{"compound": "rhombohedral Bi₄Ti₃O₁₂", "space_group": "R3̄, No. 148", "experiment": "Bi4Ti3O12 (Fmmm): volume 12.97 Å³/atom (diffraction)", "method": "r²SCAN", "average volume per atom [Å3/atom]": 12.1}
{"compound": "Bi2GeS4", "space_group": "R-3m", "method": "r2SCAN+rVV10", "ΔHf [eV per atom]": -0.34}
{"compound": "LiTaIrGa", "space_group": "F-43m", "system": "carriers: electrons", "method": "PBEsol, with HSE06's band energies", "electron valley factor": 3.0}
{"compound": "monoclinic BiSbSe₄", "space_group": "Cm, No. 8", "system": "temperature: 600, bands: hse06, carriers: electrons, doping: 19", "method": "strained cells' levels (r2SCAN, without spin-orbit coupling)", "electron deformation potential [eV]": 2.2}
{"compound": "PbSb2O6-type SrSb₂O₆", "method": "r²SCAN", "magnetization M [Bohr magnetons per atom]": 0.00}
{"compound": "MnFeB6", "space_group": "P-6m2", "method": "r²SCAN", "remark": "the magnetic order is undecided", "magnetization M [Bohr magnetons per atom]": 0.19}
{"compound": "YRhPdSb", "space_group": "P4/nmm", "method": "r²SCAN", "ΔHf [eV per atom]": -0.81}
{"compound": "tetragonal MoB(110) surface", "method": "r²SCAN", "work function φ [eV]": 4.73}
{"compound": "Sr2PaP3", "space_group": "C2/c", "method": "r²SCAN", "r2SCAN electronic dielectric constant": 10.50}
{"compound": "rhombohedral ScV₂MoC₃H", "space_group": "R3m, No. 160", "method": "r²SCAN", "electrical resistivity of a square nanowire 8 nm wide at 300 K (r2SCAN) [μΩ-cm]": 102.7}
{"compound": "rhombohedral Ti₂BS", "space_group": "R3̄m, No. 166", "method": "PBEsol", "average volume per atom [Å3/atom]": 12.9}
{"compound": "hexagonal Re₃Ru₂OsB₉", "space_group": "P6̄2m, No. 189", "method": "r²SCAN", "K0 [GPa]": 344}
{"compound": "Y4BiPdTe3", "space_group": "R3m", "method": "r2SCAN+rVV10", "shear modulus of elasticity [GPa]": 23, "Young's modulus of elasticity [GPa]": 63}
{"compound": "tetragonal Ga₂Te₅", "space_group": "I4/m, No. 87", "system": "temperature: 600, carriers: holes, doping: 19", "method": "strained cells' stresses (r2SCAN+rVV10)", "longitudinal modulus M passed to AMSET [GPa]": 52}
{"compound": "cubic La₂YO₄", "space_group": "Fd3̄m, No. 227", "method": "r²SCAN", "theoretical energy gap [eV]": 0.00}
{"compound": "orthorhombic Mg₂CoGaGe₂", "space_group": "Pccm, No. 49", "system": "spin-restricted", "method": "r²SCAN", "ΔHf [eV per atom]": -0.10}